Simulation summary

C15 TaCo2 (space group Fd-3m) by r²SCAN -> net spin moment 1.0 μB/atom
MgSn3Si2Te8 (space group R-3m) by HSE -> calculated VBM–CBM gap 0.0 eV
monoclinic BeB12H12 (space group C2/c) by HSE -> calculated Eg^dir 6.94 eV
hexagonal Ca3SbN (space group P6_3/mmc) by r²SCAN (remark: another defect is cheaper) -> formation energy E_f of the most favorable swap defect between two different elements 7.66 eV
cubic ScIr2Al (space group Fm-3m) by r²SCAN -> crystallographic density Dx 12.72 g/cm^3, E_coh 6.56 eV atom⁻¹, electronic DOS g(EF) 0.055 per eV per atom
W24N47Br (space group P1), (1-10) surface by r²SCAN (remark: perhaps lowered by a distortion) -> γ_surf 1.5 J m⁻²
Cu13O7 (space group C2/c) by r²SCAN+U+rVV10 -> average volume per atom 13 Å^3/atom
cotunnite-type calcium fluoride by HSE -> calculated VBM–CBM gap 10.0 eV [lab value: CaF2 (Fm-3m): optical gap 11.2 eV (VUV reflectance)]